DFT results

Crystal; Space group; Case; Method; Remark; Result; observed
SiO2; P6222; +1.2% biaxial strain in the (0001) plane; PBE0@PBE; -; computed electronic band gap 8.10 eV; unstrained SiO2 (amorphous): band gap = 8.8 eV (photoconductivity threshold taken as the gap)
ferroelectric caesium dihydrogen phosphate; -; -; GGA-PBEsol; without LO-TO splitting; ω_max(Γ) 2385 cm-1; highest zone-centre phonon = 2680 cm⁻¹ (80 K, Raman)
Hg4SSe2Te; P3m1, #156; -; PET-MAD-S 1.6 (machine-learned potential); -; heat of formation -0.22 eV atom⁻¹; -
AuCuIn; Cmcm, #63; -; GGA-PBE; -; distance from Cu to its farthest first-shell neighbor 2.850 Å; -
LaIr3Si2; P6/mmm, #191; -3% (0001) biaxial strain; r²SCAN; -; "strain energy Es 38.58 meV per atom; half-trace of the in-plane stress tensor (compression negative) -12.59 GPa"; -
ordered AlP0.5As0.5; P-4m2, #115; -; GGA-PBEsol; without LO-TO splitting; ω_max(Γ) 438 cm-1; -
VSn2S4Se2; P3m1, #156; -; PBE+D3(BJ); -; heat of formation -0.54 eV atom⁻¹; -
Ta4Nb2N3; Cm, #8; -; PET-OMat-S (machine-learned potential); -; heat of formation -0.92 eV atom⁻¹; -